First-principles data

crystal, symmetry, system, functional, remark, result, observed
cubic perovskite PbMoO3, -, -, r2SCAN, -, V/N 12.8 A^3/atom, -
ScAlP2, R3m, -, PET-OMat-S (machine-learned potential), -, frequency of the lowest Γ-point optical mode (negative values denote imaginary frequencies) 65.57 cm^-1, -
GeC, P3m1, -, r2SCAN, -, unit-cell parameter a 3.226 Å; length of lattice vector c 13.21 Å; ρ 5.902 g/cm3; mean nearest-neighbour (NN) spacing 1.976 Å; closest interatomic contact involving germanium 1.976 Å, -
Nb3Al3C5, P63/mmc, -, PBEsol, -, DOS within ~0.4 eV of EF 0.297 states/eV per atom, -
ZrSiO4, F-43m, -1.5% biaxial strain in the (110) plane, r2SCAN, without LO-TO splitting, top zone-centre optical mode 1082 cm^-1, "unstrained ZrSiO4 (zircon, tetragonal, I41/amd): highest zone-centre phonon = 1008 cm⁻¹ (Raman spectroscopy)"
Mg2PCl, R3m, -, PET-OMat-S+D3(BJ) (machine-learned potential), -, polycrystalline shear modulus in the Voigt-Reuss-Hill approximation 12.79 GPa; E_Hill 34.26 GPa; elastic constant C11 81.35 GPa; elastic constant C12 46.48 GPa; elastic constant C13 15.99 GPa; elastic constant C33 38.80 GPa, -
Cd3S2Se, Cm, -2.25% biaxial strain in the (100) plane, HSE06@PBE, -, computed band gap Eg 1.73 eV, -
MgPb, Pmma, +1.5% biaxial strain in the (001) plane, revPBE, -, average Fermi velocity 11.22 10⁵ m/s, -
InGaAs2, P3m1, -1.5% biaxial strain in the (11-20) plane, PET-MAD-S 1.6 (machine-learned potential), -, V/N 25.2 A^3/atom, -
Li2SrSnS4, I-42m, -, r2SCAN, without LO-TO splitting, top zone-centre optical mode 365 cm^-1, -
Ba2RuPbO6, P4/mmm, -, PBEsol, -, elastic constant C44 56.30 GPa, -
Pt2GeSi, Pmn21, -, PBE, -, maximum first-shell bond length around silicon 2.637 Å, -
Ag6SnSb, Pmm2, +1% biaxial strain in the (001) plane, PBE, -, DOS within ~0.2 eV of EF 0.256 states/eV per atom; mean biaxial stress (tension positive) 0.910 GPa, -
RuAgCu, P3m1, -, PET-OMat-S (machine-learned potential), -, polycrystalline shear modulus in the Voigt-Reuss-Hill approximation 59.97 GPa; E_Hill 160.2 GPa; elastic constant C11 290.4 GPa; elastic constant C12 139.1 GPa; elastic constant C13 93.65 GPa; elastic constant C33 241.7 GPa, -
Cs2SiF6, Fm-3m, -, PBE+D3, -, ΔEf -3.32 eV atom⁻¹, formation enthalpy = -2801 kJ/mol (298 K)
MoCo2Al, Fm-3m, +1.5% uniaxial strain along [001], LDA, -, DOS within ~0.2 eV of EF 1.161 states/eV per atom; average Fermi velocity 2.042 10⁵ m/s; spin polarisation of the electronic states near the Fermi level -35.10 %; largest local spin magnetic moment μ_spin 0.733 Bohr magnetons; energy relative to the unstrained structure -0.454 meV atom⁻¹; uniaxial stress (tension positive) -0.754 GPa, -